1. AlAu₂GaSe₄ (space group I222, #23): HSE06+D3(BJ) (remark: doubtful: it includes the strain energy of another functional's geometry) heat of formation -0.53 eV per atom
2. BaCrSe₃ (space group Pm-3m, #221), on the lattice of BaMoSe3: DFT-PBEsol bulk modulus 52 GPa
3. CdPb₃Se₄ (space group I-42m, #121): optB88-vdW minimum optical phonon frequency ω_min at the Γ point (imaginary modes negative) 12.51 cm-1
4. COS (space group R3m, #160): HSE06+BSE binding energy of the lowest zero-momentum exciton 4.187 eV, lowest bright exciton energy 4.902 eV
5. Se₂Sr₂Te (space group I4/mmm, #139), at 1 GPa: hybrid DFT (HSE06) computed lowest direct bandgap 2.223 eV, harmonic mean of the directional hole effective masses 0.547 m0
6. HgMg₂S₂Te (space group P3m1, #156), -0.5% uniaxial strain along [0001]: DFT (LDA) computed band gap E_g 0.00 eV
7. CSn (space group P3m1, #156): PET-OMat-S (machine-learned potential) heat of formation 1.20 eV per atom
8. Br₂IOSb (space group C2/m, #12): rev-vdW-DF2 atomic volume 28.2 Å^3/atom
9. Mg₂SSe (space group I-42d, #122): DFT-PBEsol computed lowest direct bandgap 2.830 eV
10. MnO₈Sc₂Te (space group Cmmm, #65), no spin: DFT (r2SCAN) lattice parameter along the a axis 6.484 angstrom, lattice parameter b 6.723 angstrom, cell length c 6.146 angstrom, calculated density 4.964 g/cc, mean nearest-neighbor separation 1.918 angstrom
11. Se₈TaV₂W (space group Imm2, #44), spins ferromagnetic: r2SCAN+D3(BJ) N(E) within ~0.4 eV of E_F 0.336 states/eV per atom, spin polarization near the Fermi level 0.83 %, largest on-site spin moment 1.122 μ_B
12. AlO₆RuSr₂ (space group Fm-3m, #225), -1% biaxial strain in the (001) plane: PBEsol+DMFT (remark: not the ground state) maximum PM-phase persistent d-shell moment 2.284 μ_B, highest instantaneous on-site magnetic moment of the d electrons 2.609 μ_B
13. TaCoIrNi (space group Pmmm): PET-OMat-S (machine-learned potential) polycrystalline shear modulus in the Voigt-Reuss-Hill approximation 130.3 GPa, aggregate Young's modulus Y (VRH) 332.1 GPa, Hill-averaged Poisson ratio 0.274, polycrystalline longitudinal sound velocity 5.223 km s⁻¹, S-wave velocity of the polycrystalline material 2.914 km s⁻¹, Debye temperature from elastic wave velocities 407.9 K
14. Ba₂Rh₂Zn (space group R-3m, #166), +1.6% biaxial strain in the (10-10) plane: PET-OMat-S (machine-learned potential) elastic strain energy 1.538 meV/atom, mean biaxial stress (tension positive) 0.379 GPa
15. Cu₂FeS₄Sn (space group Fmm2, #42): DFT-PBEsol total magnetic moment per atom 0.00 μB/atom
16. MnGaGe (space group P4/nmm), +2% biaxial strain in the (001) plane, other dimensions held: PBEsol+DMFT maximum PM-phase persistent d-shell moment 1.971 μ_B, highest instantaneous on-site magnetic moment of the d electrons 2.622 μ_B
17. Al₄CaCuPtSr (space group P1, #1): hybrid DFT (HSE06) computed band gap E_g 0.00 eV
18. ullmannite-type BiIrS, -1.2% uniaxial strain along [001]: AM05 computed lowest direct bandgap 1.127 eV
19. CdGeO₄Zn₂ (space group P2/m, #10), on the lattice of CdSnZn2O4: DFT (r2SCAN) median energy of optical excitations 5.128 eV
20. AlGa3S4Cl4 (space group Cm): DFT (LDA) heat of formation -1.11 eV per atom
21. N₅VW₃ (space group Cm, #8): MACE-MPA-0 (machine-learned potential) (remark: doubtful: it relaxed to a cell whose proportions differ from the given one's by over 8%) atomic volume 10.8 Å^3/atom
22. Mg3CuZn2CdSi2 (space group Amm2): DFT (r2SCAN) atomic volume 17.1 Å^3/atom
23. BaIn₄IrRh₂ (space group R-3m, #166), +4.5% biaxial strain in the (11-20) plane: optB88-vdW N(E) within ~0.2 eV of E_F 0.567 states/eV per atom
24. Hf₄SSe₃ (space group C2, #5): revTPSS computed band gap E_g 0.00 eV
25. Mg₂PbTe₄Zn (space group Pm, #6): DFT-PBEsol threshold energy for strong absorption (10 per micrometer) 1.875 eV, reflectance at 589 nm 38.04 %, optical constant n at 589 nm 4.015, absorption index k at 589 nm 0.878, optical constant n at 193 nm 1.145, absorption index k at 193 nm 2.175
26. AlCo₂Ni (space group P4/mmm, #123): PBEsol+SOC total magnetic moment per atom 0.69 μB/atom
27. K2GeI6 (space group I4/m): revTPSS atomic volume 38.5 Å^3/atom
28. Ag₂Au₇In₂ (space group C2/m, #12): MACE-MPA-0 (machine-learned potential) bulk modulus 88 GPa
29. Ca₃FeNb₂O₉ (space group P-3m1, #164), at 12 GPa: DFT (LDA) largest on-site spin moment 0.000 μ_B
30. Se₃Zr (space group P2₁/m, #11), +2.25% shear strain between [010] and [100]: HSE06+D3 computed lowest direct bandgap 1.276 eV, elastic strain energy 1.031 meV/atom, shear stress component 0.624 GPa
31. ilmenite-type O₃SnZn (space group R-3, #148), -1% uniaxial strain along [0001]: hybrid DFT (HSE06) computed band gap E_g 3.38 eV; vs expt.: unstrained O3SnZn (R-3): optical gap = 3.7 eV (at an unstated temperature, by optical absorption)
32. InLa₂Pt₂ (space group P4/mbm, #127): DFT-PBEsol calculated density 10.89 g/cc, mean nearest-neighbor separation 2.945 angstrom, lattice parameter along the a axis 7.845 angstrom, cell length c 3.880 angstrom, mean La-site bond distance (CN = 6) 3.031 angstrom